First-principles data

According to N12, intermetallic Ni3AuSn2 (P6/mmm) has a volume of 16.4 Å³ per atom.

According to r²SCAN, intermetallic LaAgMgAl4 (P4/mmm) has a volume of 21.3 Å³ per atom.

At the PBEsol level, intermetallic TaCoRh (C2/m) shows a volume of 13.6 Å³ per atom.

At the PBEsol level, Ga3AlP2Sb2 (P3m1) shows a volume of 24.2 Å³ per atom.

At the r2SCAN+rVV10 level, intermetallic SrMgCd2Zn2 (P-3m1) shows a volume of 22.9 Å³ per atom.

According to PBEsol, Al5C3N (P6_3mc) has a volume of 11.3 Å³ per atom. Measurements on Al5C3N (P63mc) find a volume of 11.22 Å³/atom (diffraction).

According to HSE12s+SOC, BaIr2Cu (R3m) (-3.6% biaxial strain in the (0001) plane) has a volume of 21.4 Å³ per atom.

At the r²SCAN level, intermetallic PdIn2 (I4/mcm) shows a volume of 20.5 Å³ per atom.

At the r2SCAN+D3(BJ) level, HgB2C8N8 (P-3m1) (-1.5% (0001) biaxial strain) shows a volume of 16.1 Å³ per atom.

At the HSE06 level, La2Ba2S3OCl2 (Pm) shows a volume of 33.6 Å³ per atom.

According to PBEsol, Ga7P3As3Sb (R3m) (under uniaxial strain of +2.4% in the [0001] direction) has a volume of 22.7 Å³ per atom.

At the HSE06 level, lutetium copper oxide (Lu3CuO6) (P-1) (under uniaxial strain of +2% in the [100] direction) shows a volume of 12.4 Å³ per atom.